Calculations on LaY$_2$B$_6$ (space group #191) with DFT-r2SCAN yield an atomic volume of 13 Å³ per atom.
With DD-r2SCANH with spin-orbit coupling, we obtain for Na$_2$CdO$_2$ (space group #5) a minimum direct energy gap less the fundamental gap with the dielectric-dependent hybrid DD-r²SCANH of 0.00 eV.
Calculations on KLi$_2$NbO$_4$ (space group #152) with an optimally tuned hybrid with spin-orbit coupling yield a computed bandgap of 7.4 eV.
With DFT-r2SCAN, we obtain for BaMg$_2$FeH$_6$ (space group #164) a mass density of 3.34 g/cm^3 and an energy of cohesion of 2.66 eV/atom.
Calculations on Na$_2$(ClO$_4$)$_2$·H$_2$O (space group #15) with an optimally tuned hybrid yield a computed bandgap of 10.9 eV.
With DFT-PBE, we obtain for MnTa2O6 (space group R3) a maximum on-site magnetic moment of 4.00 Bohr magnetons, a magnetization of 0.00 T and an energy gain of the FM state over the most stable alternative spin configuration of -19 meV per magnetic atom.
Calculations on KNbMoO$_6$ (space group #11) with DFT-r2SCAN yield an atomic volume of 14 Å³ per atom.
Calculations on MnIr$_3$C (space group #160) with DFT-PBE yield a magnetic moment of 0.0 μB per atom.
With DFT-PBE, we obtain for Zr$_7$Ta$_5$Si$_6$ (space group #115) a magnetic moment of 0.0 μB per atom.
With r2SCAN+U, we obtain for K$_2$CoF$_6$ (space group #225) (remark: the magnetic order is undecided) a magnetic moment of 0.1 μB per atom.
Calculations on TlAu$_4$I$_5$ (space group #35) with r2SCAN+rVV10 yield an E$_f$ of -0.1 eV/atom.
Calculations on Ge$_2$SiO$_6$ (space group #136) with DFT-HSE06 yield a computed smallest valence-to-conduction band separation at the same k-point of 4.73 eV.
With r2SCANh, we obtain for Rb$_2$TaNbO$_6$ (space group #160) a magnetic moment of 0.0 μB per atom.
Calculations on Sr$_2$HfZrO$_6$ (space group #14) with DFT-PBE yield a magnetic moment of 0.0 μB per atom.
Calculations on TiMn$_3$Pt$_4$ (space group #221) with DFT-r2SCAN yield an atomic volume of 15 Å³ per atom.
Calculations on LiMn$_2$AsO$_6$ (space group #146) with r2SCAN+U yield a mass density of 4.76 g/cm^3.
With r2SCAN+U+rVV10, we obtain for Mn$_2$Ge$_3$O$_8$ (space group #194) an atomic volume of 11 Å³ per atom.
Calculations on Tl$_2$Ba$_3$O$_5$Br (space group #123) with r2SCAN+rVV10 yield a magnetic moment of 0.0 μB per atom.
Calculations on Ba$_4$Nb$_2$O$_9$ (space group #164) with DFT-HSE06 yield a magnetic moment of 0.0 μB per atom.
Calculations on Sr$_2$NH (space group #166) with DFT-r2SCAN yield an atomic volume of 20 Å³ per atom.
With DFT-PBE, we obtain for Zr$_5$B$_4$Cl (space group #164) an atomic volume of 16 Å³ per atom.
With r2SCAN+U, we obtain for BeCo(SeO$_3$)$_2$ (space group #4) an E$_f$ of -1.4 eV/atom.
With DFT-PBE, we obtain for LaN (space group P63/mmc) an atomic volume of 22 Å³ per atom. In experiments on LaN (Fm-3m), the volume is 18.50 Å³/atom (diffraction).
With DFT-PBE, we obtain for CrMnB (space group #70) an E$_f$ of -0.4 eV/atom.